Simulation summary

1. GaCo4Mn3 (space group #123): PBEsol+SOC calculated energy band gap 0.00 eV
2. Ni2C (space group #136): OFR2 calculated energy band gap 0.00 eV
3. SnKScS4 (space group #74): PBEsol formation enthalpy -1.07 eV per atom
4. AlK2F6 (space group #164), pressurized to 20 GPa: LDA mean density of states in a window of roughly ±0.2 eV centred on E_F 1.163 states/eV per atom
5. gallium(III) sulfide (space group #109), under uniaxial strain of -2% in the [001] direction: HSE06 length of lattice vector a 6.801 angstrom, c-axis length 10.49 angstrom, calculated density 3.224 g cm⁻³, average distance from each atom to its closest neighbor 2.245 angstrom, distance from sulfur to the closest atom in its first coordination shell 2.223 angstrom, longest S–X distance (X = first-shell neighbor) 2.338 angstrom; vs observed: unstrained Ga2S3 (Cc): density 3.65 g/cm³ (298 K)
6. Sn4CuAgNi2 (space group #164): r2SCAN calculated density 8.466 g cm⁻³, average distance from each atom to its closest neighbor 2.588 angstrom, length of lattice vector a 4.059 angstrom, c-axis length 10.50 angstrom, mean distance between the silver site and the 8 closest atoms 2.825 angstrom
7. USSe (space group #62), ε = +1.5% along [100], all other strain components zero: MVS (remark: doubtful: the cells may be in different spin or electronic states, so their differences needn't come from the stated change) largest local magnetic moment (spin contribution) 2.051 μ_B
8. Ag3Ni2Y3 (space group #189), (0001) in-plane biaxial strain of +2%: r2SCAN length of lattice vector a 7.328 angstrom, c-axis length 3.552 angstrom, calculated density 7.114 g cm⁻³, average distance from each atom to its closest neighbor 2.851 angstrom, distance from nickel to the closest atom in its first coordination shell 2.828 angstrom, longest Ni–X distance (X = first-shell neighbor) 2.891 angstrom
9. InAl3Se4 (space group P63mc): r²SCAN+D3(BJ) atomic volume 25.9 Å³/atom
10. GaAlIn2Se6 (space group #160), under uniaxial strain of -1.5% in the [11-20] direction: HSE06+D3(BJ) calculated E_g^dir 1.429 eV
11. NiPtCoFe (space group #47): MACE-MPA-0 (machine-learned potential) (remark: without LO-TO splitting) highest Γ-point phonon frequency 227 cm⁻¹
12. Sn2HfGeO8 (space group #65): HSE06+BSE RI at 589 nm (incl. excitons) 2.053
13. BeAs2 (space group #15), (001) in-plane biaxial strain of +1.6%: HSE06 calculated energy band gap 1.02 eV
14. Ni2Au3Sr (space group #191): SevenNet-0 (machine-learned potential) formation enthalpy -0.27 eV per atom
15. WTa2S4Te2 (space group #156): r²SCAN+rVV10 mean density of states in a window of roughly ±0.2 eV centred on E_F 0.722 states/eV per atom
16. AlTi5ZrSb2 (space group #38): HSE06 calculated energy band gap 0.00 eV
17. Pd5YCdAsP (space group #99): r²SCAN-L (remark: doubtful: it includes the strain energy of another functional's geometry) formation enthalpy -0.68 eV per atom
18. Pd4AuCuSn2 (space group Pmmm), -1.5% biaxial strain in the (001) plane: r2SCAN longest Sn–X distance (X = first-shell neighbor) 2.965 angstrom, strain along the (001) plane normal 2.067 %
19. Ag7Pd2 (space group I4/mmm): r2SCAN atomic volume 16.7 Å³/atom
20. TaTi2O6 (space group P-31c): PBEsol atomic volume 10.7 Å³/atom
21. Pt6Eu2Si (space group #12): PBEsol v_L (polycrystal) 3.964 km s⁻¹, polycrystalline shear wave velocity 1.926 km s⁻¹, θ_D from elastic constants 247.1 K
22. Cr2PbO5 (space group #11): r2SCAN (remark: not the ground state; doubtful) electron effective mass m* 4.45 m_e
23. ordered W0.75Mo0.25O3 (space group #47), (010) in-plane biaxial strain of +1.6%: HSE06@PBE calculated E_g^dir 1.976 eV
24. β-InSe (space group P63/mmc): B1WC calculated energy band gap 1.27 eV; vs observed: band gap 1.34 eV (12 K, photoluminescence)